Calculations on AlIn3Se4 in Cm (P1 order with 0% unlike pairs) with HSE06+D3 (remark: doubtful: a label or description may not fit the structure that was computed) yield an energy relative to the Cm order of 4.352 meV/atom.
With PBEsol, we obtain for In3AlP2Sb2 in P3m1 (-0.5% biaxial strain in the (10-10) plane) a volume of 28.2 Å³/atom.
Calculations on the calcium niobium nitride Ca₂NbN₃ in C2/c, monoclinic (-3% biaxial strain in the (010) plane, other dimensions held) with B1WC yield a calculated smallest direct gap of 3.450 eV.
Calculations on the uranium gold silicide UAu₂Si₂ in P4/nmm, tetragonal with PBEsol (remark: not the ground state) yield a density of states within about 0.2 eV of the Fermi level of 1.717 states/eV per atom, a spin polarisation near the Fermi level of 81.56 % and a largest spin moment on one atom of 2.313 μB. When UAu2Si2 (I4/mmm) is measured, the ordered moment is 0.9 μB (for U, give or take 0.1, in an up-up-down pattern of equal moments, at 2 K, by neutron diffraction and magnetisation, on a single crystal).
With TM, we obtain for MgMn2B2 in I4/mmm a net magnetic moment of 0.20 μB/atom.
Calculations on Ag₂GeS₂Te in Cmc2₁, orthorhombic with LDA yield a mean electron effective mass of 0.06 m_e.
With PBEsol, we obtain for the Fe-Ni-Ga compound FeNi₂Ga in P4/mmm, tetragonal (at 7.5 GPa) a density of states within about 0.2 eV of the Fermi level of 0.883 states/eV per atom, a mean Fermi velocity of 2.013 10⁵ m/s, a spin polarisation near the Fermi level of -74.44 %, a largest spin moment on one atom of 2.333 μB, a magnetocrystalline anisotropy (positive for an easy axis) of 0.071 meV/atom and a magnetocrystalline anisotropy per volume (positive for an easy axis) of 1.037 MJ/m³.
Calculations on the thorium rhodium arsenide ThRhAs in F4̄3m, cubic with r2SCAN yield a density of 9.932 g/cm³, a mean distance to the nearest neighbour of 2.813 Å, a lattice constant a of 6.496 Å and a mean distance from the As site to its 4 nearest neighbours of 2.813 Å.
Calculations on CSi₂Sn₉ in P3m1, trigonal (-0.8% uniaxial strain along [1-100]) with PBEsol yield a volume of 28.7 Å³/atom.
Calculations on the hafnium zirconium tin telluride HfZr₂SnTe₈ in P2/m, monoclinic with r2SCAN+D3(BJ) yield a density of 6.555 g/cm³, a mean distance to the nearest neighbour of 2.896 Å, a lattice constant a of 7.078 Å, a lattice constant b of 3.979 Å, a lattice constant c of 13.50 Å and a β of the conventional cell of 90.07 °.
Calculations on BaRhO6Br in P312 with revM11 yield a calculated band gap of 7.49 eV.
Calculations on the silver copper iodide AgCu₂I₄ in P4̄2m, tetragonal (at 1 GPa) with r2SCAN yield a reflectance at 589 nm of 8.174 %, a refractive index at 589 nm of 1.790, an extinction coefficient at 589 nm of 0.115, a refractive index at 193 nm of 2.472 and an extinction coefficient at 193 nm of 1.142.
With HSE06, we obtain for BrNiO in Pmmn, orthorhombic (remark: doubtful: it includes the strain energy of another functional's geometry) a formation energy of -0.74 eV/atom.
Calculations on the Nb-Ti-V compound Nb₂Ti₃V₄ in P3̄m1, trigonal (-1% biaxial strain in the (0001) plane) with r2SCAN yield a calculated band gap of 0.00 eV.
With r2SCAN, we obtain for CsTlRuBr6 in P4/nmm a density of states within about 0.4 eV of the Fermi level of 0.420 states/eV per atom, a spin polarisation near the Fermi level of -99.60 %, a largest spin moment on one atom of 1.456 μB and an energy relative to the F-43m order of -7.026 meV/atom.
With PBEsol+U, we obtain for LaMoO4 in I41/amd a net magnetic moment of 0.16 μB/atom.
With r2SCAN-L, we obtain for beta-chromium heminitride in P3̄1m, trigonal (+3% uniaxial strain along [1-100], other dimensions held) a calculated band gap of 0.00 eV. Experiment gives unstrained Cr2N (P-31m) a band gap of 0 eV (metallic, no gap).
Calculations on CIN in R3m, rhombohedral with rVV10 yield a hole mass (harmonic mean over directions) of 2.121 m_e.
Calculations on the palladium platinum nickel boride PdPtNi₄B₂ in Amm2, orthorhombic (+0.8% biaxial strain in the (001) plane) with PBEsol yield a volume of 10.3 Å³/atom.
Calculations on ScO₂ (scandium dioxide) in C2/m, monoclinic (-2.4% biaxial strain in the (001) plane) with HSE06+BSE yield a binding energy of the lowest direct exciton of 0.774 eV, an energy of the lowest bright exciton of 4.565 eV and a refractive index at 589 nm with excitons of 2.210.
Calculations on the zirconium niobium tungsten carbide ZrNb₂WC₄ in C2/m, monoclinic with PBEsol yield a calculated band gap of 0.00 eV.
With HSE06, we obtain for Ti5CrN6 in C2/m (remark: not the ground state) a net magnetic moment of 0.25 μB/atom.
Calculations on PdSSi in Pca2₁, orthorhombic with PBEsol yield a calculated smallest direct gap of 0.968 eV.
Calculations on K2AgAuS2 in P-6m2 (P-6m2 order with 0% unlike pairs) with PET-OMat-S (machine-learned potential) yield a volume of 25.9 Å³/atom.